DFT results

r2SCAN predicts that the point defect S_O (4-fold site) in orthorhombic ordered Hf₀.₂₅Zr₀.₅Ti₀.₂₅O₂ in Fmm2 (1 in every 16 substituted) has a lattice parameter along the a axis of 7.221 Å, a unit cell dimension b of 7.375 Å, a c of 10.89 Å, an average distance from the dopant site to its nearest neighbor of 2.405 Å and a change in average atomic volume of 8.362 %.

PBE predicts that phi-AgIn₂ in I4/mcm has a lattice parameter along the a axis of 7.011 Å, a c of 5.698 Å, a mass density of 8.004 g/cm^3, an average nearest-neighbor distance of 2.957 Å and an average distance from Ag to its 10 nearest neighbors of 2.978 Å. In experiments on AgIn2 (I4/mcm), a = 6.883, c = 5.615 Å (CuAl2 type).

PBE gives Sc2InGaN4 in P2/m a lattice parameter along the a axis of 5.442 Å, a unit cell dimension b of 3.224 Å and a c of 5.574 Å.

PBE gives Ge substituting for Sb (next to 2 Al and 2 In) in InGaAl2Sb4 in P-4m2 (12.5% Ge) a lattice parameter along the a axis of 4.401 Å, a c of 12.71 Å, a mean dopant-site bond length (CN = 4) of 2.598 Å and a change in average atomic volume of -2.578 %.

PBEsol gives monoclinic ordered Ga₀.₈Al₀.₂As₀.₈Sb₀.₂ in Cm a lattice parameter along the a axis of 21.14 Å, a unit cell dimension b of 4.075 Å, a c of 5.741 Å, a mass density of 5.072 g/cm^3, an average nearest-neighbor distance of 2.468 Å and a ∠(a, c) of the conventional cell of 105.7 degrees.

PBEsol predicts that Sn substituting for Sb in Ga2AlAs2Sb in Pmn21 (1 in 4) has a lattice parameter along the a axis of 4.038 Å, a unit cell dimension b of 12.39 Å, a c of 5.908 Å, a mean dopant-site bond length (CN = 4) of 2.617 Å and a change in average atomic volume of -0.059 %.

r2SCAN gives S-phase MgCuAl₂ a lattice parameter along the a axis of 3.995 Å, a unit cell dimension b of 9.231 Å and a c of 7.036 Å. Experiment gives it a = 4.012, b = 9.265, c = 7.124 Å (diffraction, on the paper's own axes).

PBEsol predicts that tetragonal FeCo₂Ni in P4/mmm has a lattice parameter along the a axis of 3.474 Å and a c of 3.504 Å.

PBEsol predicts that gray antimony (Sb) (+1.5% biaxial strain in the (0001) plane) has a lattice parameter along the a axis of 4.389 Å and a c of 10.86 Å. Measurements on unstrained Sb (R-3m) find a = 4.308, c = 11.274 Å.

rVV10 gives α-SnSe in Pnma a lattice parameter along the a axis of 11.92 Å, a unit cell dimension b of 4.256 Å, a c of 4.551 Å, a mass density of 5.689 g/cm^3, an average nearest-neighbor distance of 2.813 Å and an average interlayer distance d of 5.958 Å. When it is measured, a = 11.502, b = 4.153, c = 4.443 Å (alpha-SnSe, GeS type, orthorhombic Pnma, Pnma setting, powder x-ray diffraction, on the paper's own axes) and the density is 6.18 g/cm³ (theoretical (fully dense) density).

PBE predicts that the point defect O_N (site 4 of 4) in monoclinic ordered W₀.₁₂₅Mo₀.₈₇₅N in P2/m (6.25% O substitution) has a lattice parameter along the a axis of 4.956 Å, a unit cell dimension b of 2.861 Å, a c of 11.47 Å, a mean dopant-site bond length (CN = 6) of 2.244 Å and a change in average atomic volume of 0.420 %.

r2SCAN gives the point defect Cd_Al (site 1 of 4) in monoclinic ordered Ga₀.₂Al₀.₈As in Cm (25% Cd substitution) a lattice parameter along the a axis of 13.50 Å, a unit cell dimension b of 4.009 Å, a c of 10.02 Å, a mean dopant-site bond length (CN = 4) of 2.633 Å and a change in average atomic volume of 3.951 %.